Calculated properties

- Ti2Sn2SSe7 (space group Cm): HSE06+D3(BJ) theoretical bandgap energy 0.0 eV
- orthorhombic TlO4Cl (space group Pnma), (001) surface, 11.2 Å film: LDA theoretical bandgap energy 4.4 eV
- GeSbF5 (space group P1): GW (G0W0 from PBEsol) theoretical bandgap energy 6.7 eV
- Cu2SnTe3 (space group Imm2), (010) facet, 6.4 Å film: HSE06 theoretical bandgap energy 0.5 eV
- Ni3Ga2Al (space group P-3m1): HSE06 theoretical bandgap energy 0.0 eV
- NbW2S3Te3 (space group Cm), 2D slab, 1 layer: HSE06 theoretical bandgap energy 0.0 eV
- BaSe3 (space group Cmcm): HSE06 theoretical bandgap energy 1.2 eV; vs expt.: BaSe3 (P-421m): band gap 1.6 eV (powder, optical absorption edge)
- Nb4Mn6SiGe (space group P-3m1): PBEsol+SOC theoretical bandgap energy 0.0 eV